Computed values

formula  symmetry  system  method  remark  result  experiment
ilmenite-type ZnTiO3  R-3  -  r²SCAN+rVV10  -  mean atomic volume 10.2 Å³/atom  -
niobium oxydichloride  No. 5  -  r²SCAN+rVV10  -  ΔEf -2.13 eV per atom  formation enthalpy = -185 kcal/mol
Tl4InTe3  P1  -  DFT-PBEsol  -  mean atomic volume 30.3 Å³/atom  -
SmIr2P2  P3121  -  DFT-r2SCAN  -  mean atomic volume 18.1 Å³/atom  -
Dy3RuAl3Si2  No. 189  -  DFT-PBE  -  mean atomic volume 19.4 Å³/atom  -
sulvanite-type copper niobium sulfide  No. 215  -  DFT-HSE06  -  calculated E_gap 2.68 eV  -
LaNi12Be  Fm-3c  -  r²SCAN+rVV10  the magnetic order is undecided  highest magnetic moment on any atom 0.68 Bohr magnetons; saturation magnetic polarisation Js 0.49 T; abs((N_↑ − N_↓)/(N_↑ + N_↓)) at EF 70 %  -
RbTlTe  P21/m  -  DFT-HSE06  -  calculated minimum vertical gap between the valence and conduction bands 2.16 eV  -
lithium hexafluorobismuthate  No. 148  -  DFT-r2SCAN  -  mean atomic volume 13.2 Å³/atom  volume = 13.55 Å³/atom (diffraction)
Ruddlesden-Popper strontium orthotitanate  -  -  DD-r²SCANH with spin-orbit coupling  -  Eg^dir − Eg (DD-r2SCANH) 0.16 eV  -
NH4FeS2  No. 122  -  DFT-r2SCAN  -  mean atomic volume 13.7 Å³/atom  -
MgZnTe2  No. 122  -  DFT-PBE  -  calculated E_gap 1.69 eV  -
KNi2GeO6  No. 63  -  r²SCAN+rVV10  the magnetic order is undecided  highest magnetic moment on any atom 0.48 Bohr magnetons; saturation magnetic polarisation Js 0.09 T; abs((N_↑ − N_↓)/(N_↑ + N_↓)) at EF 100 %; energy advantage of parallel spin alignment over the best alternative arrangement 0.0 meV per magnetic atom  -
magnesium thioaluminate  No. 7  -  an optimally tuned hybrid (PBE-based)  -  calculated Eg^dir − Eg (optimally tuned hybrid) 0.00 eV; tuned short-range exact-exchange admixture 37.8 %; ⟨r²⟩ − ⟨r⟩² of the Wannier function used for tuning 1.94 Å²  -
CsAgPo  Cmcm  -  DFT-PBE  -  ΔEf -0.49 eV per atom  -
CsCdP  No. 198  -  DFT-HSE06  -  calculated E_gap 1.42 eV  -
GdNbVN4  No. 38  -  DFT-r2SCAN  -  compression modulus 205 GPa  -
CsKCoF6  F-43m  -  DFT-HSE06  -  calculated E_gap 3.86 eV  -
Fe5O6Cl3  No. 164  -  DFT-r2SCAN  -  crystal density 3.36 g/cm^3; formation energy with respect to competing phases 159 meV per atom; E_coh per atom 4.52 eV per atom; density of states at the Fermi energy 0.14 per eV per atom  -
CsAu2Bi  P4/nmm  -  r²SCAN+rVV10  -  ΔEf -0.20 eV per atom  -
lithium barium phosphate  No. 159  -  DFT-r2SCAN  -  crystal density 4.03 g/cm^3; formation energy with respect to competing phases 7 meV per atom; E_coh per atom 5.55 eV per atom  -
LaScS3  No. 62  -  DFT-PBE  -  ΔEf -2.10 eV per atom  -
silicon carbide  No. 61  start: r²SCAN  G0W0 from r²SCAN  -  lowest direct r2SCAN+G0W0 bandgap 4.17 eV; energy of the minimum direct gap above Eg in r²SCAN-based G₀W₀ 0.39 eV  SiC (cubic, F-43m): smallest direct gap = 6.0 eV (300 K)
BaPdZnP2  No. 119  -  DFT-r2SCAN  -  crystal density 5.95 g/cm^3; E_coh per atom 3.64 eV per atom; density of states at the Fermi energy 0.519 per eV per atom  -